Computed values

Compound, Symmetry, Case, Method, Remark, Result, measured
BaSr2O3(10-10) slab, P-3m1, 6.4 Å slab, PBEsol, -, ionisation energy 1.51 eV, -
ordered PtGe0.5Si0.5, Pm, "substitutional Au on the Pt site (site 2 of 8), 1-in-16 replacement", PBEsol, -, energy of substitution 1.53 eV, -
Ga2PSb, C2, -, PBE, -, a-axis length 5.853 Å; b-axis length 5.840 Å; unit-cell parameter c 5.894 Å; mass per unit volume 4.816 g/cm³; mean nearest-neighbor separation 2.496 Å; Sb–neighbour distance averaged over the 4 closest atoms 2.632 Å, -
wurtzite InSb(11-20) slab, -, 4.7 Å slab, r2SCAN, -, EA 3.61 eV, "InSb (zincblende, F-43m): electron affinity = 4.6 eV (300 K)"
MnTiI6, R3, -, PBE, -, harmonic mean of the directional hole effective masses 0.963 m_e; maximum spin magnetic moment on a single atom 4.688 μB, -
ordered Hf0.5Zr0.5N, P4/nmm, "neutral Hf vacancy, cell size N_atoms = 32", PBEsol, -, average outward displacement of the defect's nearest neighbors 0.078 Å; maximum atomic displacement in the host lattice 0.083 Å, -
rock-salt PbSe, Fm-3m, -, LDA, -, polycrystalline longitudinal sound velocity 3.450 km/s; polycrystalline transverse sound velocity 1.961 km/s; elastic Debye temperature θ_D 216.2 K, "longitudinal speed of sound = 3220 m/s (NaCl type), transverse speed of sound = 1750 m/s, or 1.75 km/s (300 K, ultrasonic pulse-echo), Debye temperature = 153 K (rock salt, ceramic, calorimetric, low-temperature heat capacity)"
MoSi3C4, P3m1, -, PBE, -, ΔE_f 0.00 eV/atom, -
ZnCd2Hg3S3Te3, Cm, -, PBEsol+D3, doubtful: it includes the strain energy of another functional's geometry, ΔE_mix vs. R3m CdHgSTe and R3m ZnHgSTe -0.288 meV/atom, -
ordered In0.5Ga0.5P0.5Sb0.5, R3m, -, PBEsol, doubtful: it includes the strain energy of another functional's geometry, ΔE_f -0.05 eV/atom, -
hcp Tc(0001) slab, P63/mmc, 13.2 Å slab, PET-OMat-S (machine-learned potential), -, surface formation energy 2.15 J/m^2, -
Sc2YGaN4, Pmmm, "neutral Ga vacancy, cell size N_atoms = 32", r2SCAN, "doubtful: the moment doesn't fit the electron count, so bands are partly filled on this k-mesh", M_tot per cell 2.777 μB; maximum spin magnetic moment on a single atom 0.311 μB, -